With r2SCAN+U, we obtain for CuIr₂O₆ in P321 a volume of 10.1 Å³/atom.
Experiment gives Na3Li3Sc2F12 (Ia-3d) a volume of 12.52 Å³/atom (diffraction). Calculations on Na₃Li₃Sc₂F₁₂ garnet with r²SCAN yield a volume of 12.2 Å³/atom.